AlBAs2, freestanding sheet; PBE+D3(BJ); electron affinity 3.60 eV
BaSnTi2O6 (space group Pmm2); GGA-PBE (remark: doubtful); mean electron mass 1.27 m_e
Ce2BaSnO6 (space group R3); GGA-PBE (remark: doubtful: it includes the strain energy of another functional's geometry); energy of formation -2.78 eV/atom
chalcopyrite copper gallium diselenide, +3% (001) biaxial strain; GGA-PBE; lowest optical phonon at the zone centre (negative if imaginary) 60.70 cm⁻¹
HfCrN2 (space group P-6m2); r²SCAN; mean Fermi velocity 1.662 10⁵ m/s
Zn2Sc2AlGaO8 (space group Pm); GGA-PBEsol; density 4.790 g/cm³; mean distance to the nearest neighbour 1.938 Å; lattice constant a 5.622 Å; lattice constant b 3.245 Å; lattice constant c 8.667 Å; β of the conventional cell 102.5 °
AlIn3P4 (space group P-43m); PET-OMat-S (machine-learned potential); volume 24.9 Å³/atom
Ni2SnBi (space group P-6m2), at 4 gigapascals; GGA-PBEsol; density of states within about 0.4 eV of the Fermi level 0.523 states/eV per atom
BaSi6 (space group Cmcm); GGA-PBE; volume 20.1 Å³/atom; vs measured: volume = 19.84 Å³/atom (293 K, diffraction)
TiTaCo6 (space group P4/mmm), +3% (100) biaxial strain; GGA-PBE; volume 12.2 Å³/atom
Mn3FePd3Ni (space group Imm2), uniaxial strain ε = +1.5% along [100]; PET-OMat-S (machine-learned potential) (remark: not the ground state); volume 14.2 Å³/atom
TlAu3S2 (space group C2/m); HSE06@PBE; calculated band gap 1.45 eV